First-principles data

vdW-DF3-opt2 gives CdI2-type vanadium(II) chloride a m_spin(V) of 2.25 μ_B.
rev-vdW-DF2 predicts that NaSi3BO8 in P-1, #2 has a formation energy of -2.75 eV per atom.
Experimentally, CdCr2Se4 (Fd-3m) has a bulk modulus of 81 GPa (powder, 300 K, synchrotron XRD in helium). DFT-LDA predicts that cadmium chromium selenide spinel has a bulk elastic modulus of 83 GPa.
PBE+D3 gives manganese bismuth telluride (Bi2MnTe4) in R-3m, #166 (remark: D3 may have made this false; the highest of several in any direction) a longitudinal-optical (LO) phonon frequency at the Brillouin zone center of 152 cm-1.
Experimentally, Ca12Al14O33 (C12A7 cage structure, I-43d) has an optical gap of 5.0 eV (approximate value). B3LYP predicts that C12A7 (Ca12Al14O33) in I-4, #82 (based on the r2SCAN crystal structure) has a calculated band gap of 3.52 eV.
Experiment gives TiAu2 (I4/mmm) a volume of 16.74 Å³/atom (diffraction). MS2 predicts that TiAu2 in I4/mmm, #139 has a mean atomic volume of 16.5 Å³/atom.
Experimentally, Cu4O3 (I41/amd) has an ordered moment of 0.46 μB (for Cu, on Cu²⁺, the only magnetic site, by neutron diffraction, on a natural single crystal). vdW-DF3-opt2 predicts that Cu4O3 in I41/amd, #141 has a m_spin(Cu) of 0.39 μ_B.
Experiment gives ScCo2 (Fd-3m) a volume of 13.63 Å³/atom (diffraction). r²SCANh predicts that C15 ScCo2 has a mean atomic volume of 14.4 Å³/atom.
In experiments on Cu2ZnGeS4 (I-4), the band gap is 2.25 eV (single crystal, spectroscopic ellipsometry at room temperature). B3LYP gives kesterite Cu2ZnGeS4 in I-4 a calculated minimum direct band gap of 2.03 eV.
In the lab, NaB15 (Imma) shows a volume of 7.92 Å³/atom (diffraction). DFT (PBE) predicts that NaB15 in Imma, #74 has a mean atomic volume of 7.9 Å³/atom.
In experiments on LiCoO2 (R-3m), the bulk modulus is 149 GPa. revPBE, Reuss's bound, as under hydrostatic pressure gives layered lithium cobalt oxide a bulk elastic modulus of 134 GPa.
When Ag2SO4 (Fddd) is measured, the volume is 13.40 Å³/atom (diffraction). DFT-LDA gives orthorhombic silver sulfate a mean atomic volume of 12.8 Å³/atom.